First-principles data

formula; space group; case; theory; theoretical direct gap Eg,dir [eV]; experiment
CdF2; P42/mnm; cell parameters taken from HgF2; PBE0; 5.476; unstrained CdF2 (Fm-3m): smallest direct gap = 8.4 eV
Al8C4S3O; R3m; +1.5% (0001) biaxial strain; HSE06@PBE; 1.274; -
BaPbSn2O6; P4/mmm; +1.6% biaxial strain in the (001) plane; HSE06@PBE; 2.819; -
BiOF; R-3m; -; HSE06@PBE; 4.411; BiOF (P4/nmm): band gap = 3.64 eV (optical gap)
InGa7Se7S; P3m1; +2% strain along [11-20], no Poisson relaxation; PBE0@PBE; 1.897; -
ZrSSe; P3m1; -; GW (G0W0@PBE); 2.007; -
CsCl-type TlI; Pm-3m; -; DFT (LDA); 1.584; TlI (Cmcm): band gap = 2.87 eV (single crystal, 2 K, polarised reflectance)
Ga2SeS; P63mc; -1.5% biaxial strain in the (0001) plane; PBEsol+D3(BJ); 1.550; -
monoclinic Ba2BiTaO6; -; -; DFT-HSE06; 3.532; Ba2BiTaO6 (R-3): band gap = 3.2 eV (film, 40 nm, optical absorption)
rock salt AgBr; Fm-3m; -; DFT-PBEsol; 2.578; AgBr (phase not stated): smallest direct gap = 4.44 eV (4.2 K, exciton peak plus binding energy, optical absorption)
Cu2AlGaO4; P-3m1; -; GW (G0W0@PBE); 3.252; -
PbBrI; -; atomically thin sheet; HSE06@PBE; 3.796; -
LuSiGeNbO8; I-4m2; -; HSE06+D3(BJ)-ATM; 4.617; -
SrAl2SnO6; I-42m; at 6 GPa; DFT-r2SCAN; 1.526; -
stishovite (SiO2); P42/mnm; under +2.25% shear between [001] and [110]; DFT (LDA); 5.568; unstrained SiO2 (P42/mnm): optical gap = 8.75 eV (single crystal, 290 K, optical absorption threshold)
Ti2O3; R-3m; -; DFT-PBE; 0.615; -
SrCaTi2O6; P4/mmm; -; TPSS; 2.013; -
GaAl2P3; C222; -1% (010) biaxial strain; PBE0@PBE; 2.831; -
CsKH6PbO6; R3; -; DFT-PBE; 2.111; -
BaH2; Fm-3m; -; PBE+U; 2.111; -
HfSn3O6; P4/mmm; at 4 GPa; HSE06@PBE; 2.814; -
AgCu3O2; R-3m; at 8 GPa; B3LYP; 2.387; -
cubic K2SnBr6; Fm-3m; -; GLLB-SC; 2.690; -
WMoSe4; P-6m2; +1.5% (0001) biaxial strain; DFT-HSE06; 1.706; unstrained WMoSe4 (alloy, P63/mmc): smallest direct gap = 1.6 eV (80 K, reflectance)